Computed values

w-indium(III) nitride was studied in GFN1-xTB (tight binding), where its volume equals 17.4 Å³/atom. Experimentally, it has a volume of 15.39 Å³/atom (diffraction).

Within DFT (r2SCAN), Hf2 N1 Nb1 (space group Cmmm) is found to have a volume of 16.4 Å³/atom.

PtPd2 (space group P-3m1) was studied in r2SCAN-L, where its volume equals 15.4 Å³/atom.

Within DFT (r2SCAN), BSi2P (space group I-42d) (at 8 GPa) is found to have a volume of 14.3 Å³/atom.

Hf2 S2 Se4 Sn1 (space group P3m1) ((0001) in-plane biaxial strain of -3%) was studied in PET-OMAD-S+D3(BJ) (machine-learned potential), where its volume equals 21.3 Å³/atom.

Within PET-MAD-S 1.6 (machine-learned potential), P1 Si1 Ta1 (space group P4/nmm) is found to have a volume of 15.0 Å³/atom.

Within DFT (r2SCAN), Bi1 O4 Y1 (space group C2/c) is found to have a volume of 13.2 Å³/atom.

In1 O1 Y3 (space group Pm-3m) was studied in BEEF-vdW, where its volume equals 22.1 Å³/atom.

Within PET-OMAD-S (machine-learned potential), Ge2 Hf2 S1 Se1 (space group P4mm) is found to have a volume of 17.6 Å³/atom.

Within DFT-LDA, Cd1 Se3 Te2 Zn4 (space group Imm2) is found to have a volume of 25.1 Å³/atom.

Within HISS+SOC, Cs1 S3 Si1 (space group P-1) (remark: doubtful: the cell's symmetry or starting geometry may have kept it from a lower structure) is found to have a volume of 28.0 Å³/atom.

Within MACE-MPA-0 (machine-learned potential), Co1 Ir1 Si4 Ta2 Zr2 (space group C222) is found to have a volume of 16.3 Å³/atom.

Within DFT-LDA, C4 Hf1 Si1 Zr2 (space group P3m1) ((11-20) in-plane biaxial strain of +1.5%) is found to have a volume of 14.4 Å³/atom.

F4 N2 Nb1 (space group P-1) was studied in rVV10, where its volume equals 16.7 Å³/atom.

Within DFT (PBEsol), In1 Ni6 Sb1 (space group P-6m2) is found to have a volume of 12.4 Å³/atom.

RhSn2 (space group Fm-3m) was studied in mBEEF, where its volume equals 20.9 Å³/atom. Measurements on RhSn2 (I4/mcm) find a volume of 19.37 Å³/atom (diffraction).

Within LAK, SrPdCd4 (space group F-43m) is found to have a volume of 24.5 Å³/atom.

Within DFT-LDA, Au1 In1 Mg2 (space group Fm-3m) is found to have a volume of 18.7 Å³/atom.

Ag1 Al2 Cu1 Se4 (space group I-42m) was studied in HISS+SOC, where its volume equals 23.0 Å³/atom.

Bi1 Cu1 O8 W2 (space group P1) was studied in HSEsol, where its volume equals 13.1 Å³/atom. In the lab, it shows a volume of 13.12 Å³/atom (diffraction).

Pt1 Si1 Ti1 (space group F-43m) ((001) in-plane biaxial strain of -0.5%) was studied in AM05, where its volume equals 16.5 Å³/atom.

Ag1 Cu1 In1 Sc1 (space group F-43m) ((001) in-plane biaxial strain of +2%) was studied in DFT (r2SCAN), where its volume equals 17.9 Å³/atom.

Pt5 Sb1 Zr1 (space group P4/mmm) was studied in DFT (PBEsol), where its volume equals 17.4 Å³/atom.

Sc2RhPd (space group Fm-3m) was studied in DFT-LDA, where its volume equals 16.2 Å³/atom.

In2Ga2PSb3 (space group P3m1) was studied in PET-MAD-S 1.6 (machine-learned potential), where its volume equals 29.5 Å³/atom.

Within DFT-LDA, Ag2ZnSnS4 (space group I-4) is found to have a volume of 21.5 Å³/atom.

GaAlN2 (space group Pmn21) (-1.5% biaxial strain in the (001) plane) was studied in PET-OMat-S (machine-learned potential), where its volume equals 10.9 Å³/atom.

Al3 As1 In1 N3 (space group R3m) was studied in MACE-MPA-0 (machine-learned potential), where its volume equals 14.4 Å³/atom.

Within SevenNet-l3i5 (machine-learned potential), Ag4 Ca1 Pd1 (space group F-43m) ((111) in-plane biaxial strain of -0.5%) is found to have a volume of 19.7 Å³/atom.

Co1 Mn2 Zn1 (space group P4mm) (at 5 gigapascals) was studied in hybrid DFT (HSE06) (remark: doubtful: it relaxed to a cell whose proportions differ from the given one's by over 8%), where its volume equals 14.2 Å³/atom.

Within DFT (PBEsol), dihafnium nitride (space group I41/amd) is found to have a volume of 15.3 Å³/atom.

Bi1 Ca2 Mg1 Sb1 (space group Cmc21) was studied in DFT (PBEsol), where its volume equals 29.4 Å³/atom.